With PET-OMat-S (machine-learned potential), we obtain for Ba2YLuAu2Te6 (space group C2/m) a mean atomic volume of 32.5 Å3/atom. With r2SCAN meta-GGA, we obtain for Au4Pd3La2 (space group No. 69) (under biaxial strain of -1% in the (100) plane) a mean atomic volume of 19.8 Å3/atom. With DFT (PBEsol), we obtain for SrNiGa2 (space group Cmcm) a mean atomic volume of 19.9 Å3/atom. As measured, unstrained RbF (Fm-3m) has a volume of 22.43 Å³/atom (diffraction). With DFT (PBEsol), we obtain for rock-salt RbF (space group No. 225) (under uniaxial strain of -2% in the [110] direction) a mean atomic volume of 21.9 Å3/atom.